Computed values

Task: estimate the TPSS result for Mg₂AgAlSe₄ (I4̄2m).
Answer: hole mass (harmonic mean over directions) 1.601 m_e

Task: estimate the r²SCAN result for Sr₃SSe₂ (P3̄m1) (+1% axial strain in the [11̄00] direction).
Answer: energy relative to the unstrained cell 0.640 meV/atom and uniaxial stress, positive in tension 0.692 GPa

Q: What does PBEsol give for CaSnTe₂ (P4/mmm) ((001)-plane biaxial strain: -4.5%, cell clamped out of plane)?
A: The energy relative to the unstrained cell is 58.45 meV/atom and the mean in-plane stress, positive in tension is -7.486 GPa.

Task: estimate the PBEsol result for SnSi₂Ge₃ (Cm).
Answer: shear modulus (Hill average) 46.76 GPa, Young's modulus (Hill average) 114.7 GPa, Poisson's ratio (Hill average) 0.226, Vickers hardness (empirical estimate) 7.061 GPa, longitudinal speed of sound in a polycrystal 5.342 km/s and transverse speed of sound in a polycrystal 3.177 km/s

Q: What does PET-OMAD-S (machine-learned potential) give for Pb₅SnS₂Te₄ (Pm) ((100)-plane biaxial strain: -3.6%, cell clamped out of plane)?
A: The energy relative to the unstrained cell is 27.97 meV/atom and the mean in-plane stress, positive in tension is -4.513 GPa.

Task: estimate the HSE06 result for Cs₂CaI₃Cl (Immm) (remark: doubtful: it includes the strain energy of another functional's geometry).
Answer: energy of mixing from Cs2CaI4 and Cs2CaCl4 in the I4/mmm structure -14.70 meV/atom

Task: estimate the PBEsol result for ScTi₃Ag₄ (I4mm).
Answer: density of states within about 0.2 eV of the Fermi level 0.682 states/eV per atom, shear modulus (Hill average) 51.47 GPa, Young's modulus (Hill average) 134.8 GPa, elastic constant C11 204.5 GPa, elastic constant C12 47.29 GPa and elastic constant C13 102.3 GPa

Task: estimate the r²SCAN+D4 result for InGaAlAs3 (Cc) (remark: doubtful: it includes the strain energy of another functional's geometry).
Answer: formation energy -0.5 eV per atom

Task: estimate the OFR2 result for fluorite-type PtSn₂ (ε_biax = +1.2% in the (110) plane).
Answer: volume 23 Å³ per atom
When unstrained PtSn2 (Fm-3m) is measured, the volume is 22.25 Å³/atom (diffraction).

Task: estimate the HSE06 result for scheelite YNbO₄ (ε_biax = +0.8% in the (001) plane).
Answer: calculated band gap 5.4 eV
Experimentally, unstrained YNbO4 (monoclinic fergusonite, C2/c) has a band gap of 4.56 eV (powder, 300 K, diffuse reflectance).

Q: What does LDA give for AuCd-type MoIr (ε_biax = +1% in the (001) plane)?
A: The calculated band gap is 0.0 eV.
In the lab, unstrained MoIr (Pmma) shows a band gap of 0 eV (a metal, no gap).

Q: What does r²SCAN give for NaCuC₂ (P4/mmm) (ε_biax = -2% in the (110) plane) (remark: without LO-TO splitting)?
A: The highest zone-center phonon is 2069 cm⁻¹.

Q: What does r²SCAN give for Ba4SeTe3 (Pmmm) (at 1.5 GPa)?
A: The lowest optical phonon at the zone centre (negative if imaginary) is 42.95 cm⁻¹, the mean electronic relative permittivity is 5.330 and the long-wavelength refractive index (mean over directions) is 2.309.

Task: estimate the PBEsol result for MgZn₃O₄ (R3̄m) (under 8 GPa).
Answer: volume 9 Å³ per atom

Task: estimate the HSE03 result for Mn₇Al₂ (P3̄m1).
Answer: calculated band gap 0.0 eV

Task: estimate the HSE06+D3(BJ) result for Ag₄TeSe (P4mm).
Answer: calculated band gap 0.9 eV

Task: estimate the HSE06 result for K₂Na₂SSe (P4mm).
Answer: calculated band gap 3.2 eV

Task: estimate the optB88-vdW result for Ti₂SiGe (Amm2).
Answer: density of states within about 0.2 eV of the Fermi level 0.451 states/eV per atom and mean Fermi velocity 2.613 10⁵ m/s

Task: estimate the DD-RSH-CAM result for BaZnOTe (P6₃mc).
Answer: calculated band gap 3.4 eV

Q: What does HSE06 give for β-Si3N4 (P63/m) (+1.12% shear strain between [0001] and [11-20])?
A: The calculated smallest direct gap is 6.024 eV, the energy relative to the unstrained cell is 0.441 meV/atom and the shear stress is 1.218 GPa.
Experimentally, unstrained Si3N4 (γ, spinel, Fd-3m) has a band gap of 5.05 eV (direct).

Q: What does MACE-MPA-0 (machine-learned potential) give for AlNbO₄ (Cmmm) (remark: without LO-TO splitting)?
A: The highest zone-center phonon is 781 cm⁻¹.

Task: estimate the HISS result for AuRhCu₂ (P4/mmm) (remark: doubtful: it relaxed to a cell whose proportions differ from the given one's by over 8%).
Answer: lowest optical phonon at the zone centre (negative if imaginary) 48.66 cm⁻¹

Task: estimate the HSE06 result for La₆As₂SbBi₃ (C2/m).
Answer: lowest optical phonon at the zone centre (negative if imaginary) 46.81 cm⁻¹

Q: What does mBEEF give for Cd₂Ni₃Si (R3̄m)?
A: The formation energy is -0.2 eV per atom.